Computed values

[DFT (PBEsol)] Ag2 Al1 Ga1 Se4 (I-4, No. 82), Ge on the Ga site (Ge_Ga), 1 of 4 replaced: energy of substitution = 1.5 eV
[optB86b-vdW] 6H-PbI2, Te on the I site (Te_I) (site 3 of 6), 1 of 24 replaced: calculated maximum gap around the Fermi energy = 1.897 eV, calculated gap between the highest occupied and lowest unoccupied levels = 0.029 eV [measured: undoped PbI2 (hexagonal, P-3m1): band gap = 2.3 eV (300 K, direct)]
[DFT (PBEsol)] InGaSb2 (P3m1), (11-20) surface, 6.7 Å film: EA = 4.5 eV
[AM05] Cd1 Pb3 Se5 Zn1 (Cm, No. 8) (remark: doubtful: it includes the strain energy of another functional's geometry): formation energy = -0.5 eV per atom
[DFT (PBE)] tetragonal WSi2, vanadium on the W site, 11.1% V substitution: lattice parameter a = 3.222 angstrom, c-axis lattice parameter = 7.873 angstrom, average nearest-neighbor distance at the 10-coordinate dopant site = 2.600 angstrom, volume change per atom = -0.600 %
[PET-OMAD-S (machine-learned potential)] Mo2 Ta2 W1 (Fmmm, No. 69): cell volume per atom = 16 Å³ per atom
[DFT (PBEsol)] As6 Bi1 Ga6 In2 P1 (Imm2, No. 44): formation energy = -0.2 eV per atom
[HSE06@PBE] ZB GaAs(1 1 0) surface, 18.3 Å slab: calculated E_gap = 1.2 eV [measured: bulk GaAs (zincblende, F-43m): band gap = 1.42 eV (300 K, spectroscopic ellipsometry)]
[PBE+D3(BJ)] Mo1 S3 Se1 W1 (Cm, No. 8): hole effective mass mh* harmonically averaged over directions = 0.720 mₑ
[DFT (PBEsol)] In2 Mg1 N4 Ti1 (P-6m2, No. 187): hole effective mass mh* harmonically averaged over directions = 0.328 mₑ, G_VRH = 50.52 GPa, E_Hill = 136.5 GPa, C11 = 240.3 GPa, C12 = 189.2 GPa
[MACE-MPA-0 (machine-learned potential)] wurtzite AlN (P63mc, No. 186), Pb on the Al site (Pb_Al), -1.5% biaxial strain in the (0001) plane, 1/18 doping: energy of substitution = 6.3 eV
[DFT (PBEsol)] Fe1 Mn1(1 0 1) surface (P4/mmm, No. 123), 7.9 Å slab (remark: doubtful): work function = 5.1 eV
[DFT (PBE)] Hg1 Se1 Te1 Zn1(11-20) surface (R3m, No. 160), 8.8 Å slab: ionization energy = 5.3 eV
[r2SCAN meta-GGA] Li1 N3 Si2, thin (110)-oriented layer, thickness t ≈ 9 Å (ordered-cell indices): calculated E_gap = 4.2 eV
[DFT (PBEsol)] Mn1 O1, thin (110)-oriented layer, ≈9 Å thick, Mn → Cd substitution at the outermost Mn sites: density of states within about 0.2 eV of the Fermi energy = 0.559 states/eV per atom, spin polarisation near the Fermi level = 69.30 %, largest local spin magnetic moment μ_spin = 3.929 μB
[DFT-LDA] Ni1 Si2 Ti1 (Pmmn, No. 59) (remark: without LO-TO splitting): top zone-centre optical mode = 449 cm-1